- manganese aluminate spinel (space group Fd-3m), temperature: 300, grain: 20: r2SCAN+U four-phonon contribution to the total scattering rate of heat-carrying phonons at room temperature (BTE, r2SCAN+U) 2.8 %, thermal-conductivity-weighted median phonon mean free path Λ_50 at room temperature (Boltzmann transport, r2SCAN with Hubbard U) 58.1 nm
- HfGeBr6(0001) surface (space group R3): DFT-r2SCAN surface energy γ 0.0 J/m^2
- NiMg4O5 (space group R-3m), temperature: 300: r2SCAN+U four-phonon contribution to the total scattering rate of heat-carrying phonons at room temperature (BTE, r2SCAN+U) 7.4 %, thermal-conductivity-weighted median phonon mean free path Λ_50 at room temperature (Boltzmann transport, r2SCAN with Hubbard U) 22.0 nm, r2SCAN+U isotope effect P = κ_pure/κ_nat − 1 on the lattice thermal conductivity at room temperature 8.0 %
- W2Si3As3S4 (space group P-6): r2SCAN+D4 enthalpy of formation -0.5 eV per atom
- Sn5PbO12 (space group Cmmm), wavelength: 355, thickness: 2000, diameter: 50, bias: 3, gap: HSE06, bands: semilocal, shift: 0.6: AMSET (on r2SCAN's bands) (remark: with an input set by hand) μ_n (photodiode) 295.3 cm2/V·s, μ_p in the photodiode 12.7 cm2/V·s
- MgSb2 (space group P21/c): r2SCAN+rVV10 enthalpy of formation -0.1 eV per atom
- Ga2AlO4 (space group C2/m), (20-1) surface, another cut: DFT-r2SCAN surface energy γ 0.9 J/m^2
- YRu2Si2 (space group I4/mmm): r2SCAN+rVV10, from the Fermi surface average Drude plasma frequency 4.76 eV
- covellite CuS (space group P63/mmc): r2SCAN, from the optical spectrum free-carrier plasma frequency ω_p 3.42 eV [measured: CuS (P63/mmc): plasma energy = 4.02 eV (nanostructure, Drude fit)]
- Mg3B17N14 (space group P-6m2): DFT-r2SCAN enthalpy of formation -1.1 eV per atom
- ScYO2Se (space group P3m1): DFT-r2SCAN V/N 16 Å3/atom
- Ni2SrBa6O9 (space group I4mm): PBEsol+U, on the structure from r2SCAN+U, of the electrons alone, at long wavelengths refr. index 2.107, birefringence 0.009
- Hg3CdO4 (space group I-42m), (114) surface: DFT-r2SCAN surface energy γ 0.4 J/m^2
- Bi2CaTe4 (space group R-3m): r2SCANh magnetic moment per atom 0.0 μ_B/atom
- MgAlCH (space group R-3m): DFT-HSE06 magnetic moment per atom 0.0 μ_B/atom
- GeVO4 (space group I41md): Boltzmann equation in r2SCAN+U relative contribution of phonon coherences to the lattice thermal conductivity at room temperature (BTE, r2SCAN+U) 3.48 %, mean relative phonon linewidth at room temperature (r2SCAN+U) 1.5 %